Task: estimate the BLYP result for ordered Cd0.2Zn0.8O (R3m) (remark: doubtful: it includes the strain energy of another functional's geometry).
Answer: energy of formation -1.52 eV/atom

Q: What does DFT (LDA) give for SiTeBr2 (C2/m) (remark: doubtful)?
A: The density of states within about 0.2 eV of the Fermi level is 0.300 states/eV per atom.

Q: What does GFN1-xTB (tight binding) give for AlB4N5 (R3m) (-2% biaxial strain in the (10-10) plane)?
A: The volume is 6.7 Å³/atom.

Q: What does DFT-r2SCAN give for niobium vanadium silicide (NbV4Si3) (I4/mcm) (+1.2% biaxial strain in the (001) plane)?
A: The density of states within about 0.4 eV of the Fermi level is 0.701 states/eV per atom and the mean in-plane stress, positive in tension is 5.246 GPa.

Q: What does DFT-PBEsol give for Ni3CuAl4 (R-3m)?
A: The density of states within about 0.2 eV of the Fermi level is 0.335 states/eV per atom.

Task: estimate the DFT-PBE result for ordered Mg0.5Hg0.5S (R3m).
Answer: bulk modulus 53 GPa

Q: What does DFT-PBEsol give for SnGe2SiO8 (Cmm2) (remark: without LO-TO splitting)?
A: The top optical phonon is 833 cm-1.

Q: What does PW91 give for Mg3Se2Te (P3m1)?
A: The calculated band gap is 1.57 eV.

Q: What does rigid-ion Morse (force field) give for rhombohedral BaO3Ti (at 4 GPa) (remark: doubtful)?
A: The volume is 12.5 Å³/atom.
Experimentally, BaO3Ti (R3m) at ambient pressure has a volume of 12.84 Å³/atom (diffraction).

Q: What does DFT-PBE give for anatase HfO2?
A: The calculated smallest direct gap is 4.727 eV.
Measurements on HfO2 (monoclinic, P21/c) find a smallest direct gap of 5.61 eV (powder, 300 K, diffuse reflectance).

Q: What does DFT-PBE give for strontium palladium oxide (Sr2PdO3) (Immm) (+2.4% biaxial strain in the (001) plane)?
A: The longest distance from Sr to its first shell of neighbours is 2.769 Å and the strain normal to the (001) plane is -1.056 %.

Task: estimate the DFT-PBEsol result for ordered Hf0.25Ti0.75O2 (C222) (remark: doubtful).
Answer: hole mass (harmonic mean over directions) 2.441 m_e

Q: What does DFT-PBE give for NiO (R-3m)?
A: The volume is 9.3 Å³/atom.
In the lab, NiO (Fm-3m) shows a volume of 9.08 Å³/atom (diffraction).

Q: What does rev-vdW-DF2 give for ordered Pb3P0.5As1.5 (R-3m) (+0.5% biaxial strain in the (0001) plane)?
A: The energy relative to the unstrained cell is 0.200 meV/atom and the mean in-plane stress, positive in tension is 0.173 GPa.

Q: What does DFT-PBE give for Y2ScInN4 (R3m) (-4.5% biaxial strain in the (0001) plane)?
A: The calculated smallest direct gap is 1.103 eV.

Task: estimate the PET-OMat-S (machine-learned potential) result for tantalum chromium molybdenum phosphide (Ta2CrMoP4) (Pm).
Answer: lowest optical phonon at the zone centre (negative if imaginary) 105.9 cm⁻¹